Q: What does rev-vdW-DF2 give for monoclinic Sn2WS6 (C2/m) (+1% uniaxial strain along [010])?
A: The volume is 23 Å³ per atom.

Task: estimate the r²SCAN result for Pb3GeS2Se2 (Cmmm).
Answer: volume 26 Å³ per atom

Task: estimate the PET-OMAD-S (machine-learned potential) result for Pd2AlPb3 (Fmm2).
Answer: volume 21 Å³ per atom

Q: What does EAM (force field) give for Co3Ni (P-6m2)?
A: The volume is 11 Å³ per atom.

Q: What does r2SCAN+rVV10 give for trigonal Nb3TiS8 (P-3m1)?
A: The volume is 20 Å³ per atom.

Q: What does GGA-PBEsol give for VNiBi (P63/mmc) (remark: not the ground state)?
A: The volume is 16 Å³ per atom.

Q: What does r²SCAN give for monoclinic Ag3Rb2KO6 (C2/m) (C2/m order with 67% unlike pairs)?
A: The volume is 17 Å³ per atom.

Q: What does r²SCAN give for SmPd3B (Pm-3m)?
A: The volume is 16 Å³ per atom.
When SmPd3B (Pm-3m) is measured, the volume is 14.36 Å³/atom (diffraction).

Task: estimate the MACE-MPA-0 (machine-learned potential) result for hexagonal Mg3Ru2Ti3 (P-62m).
Answer: volume 17 Å³ per atom

Q: What does SevenNet-l3i5 (machine-learned potential) give for Ga4P2AsSb (P3m1) (+1.5% biaxial strain in the (0001) plane)?
A: The volume is 24 Å³ per atom.

Task: estimate the GGA-PBEsol result for trigonal CdPbSe2 (P3m1) (at 4 GPa).
Answer: volume 30 Å³ per atom

Task: estimate the GGA-PBEsol result for Au2AgIn (I4/mmm).
Answer: volume 18 Å³ per atom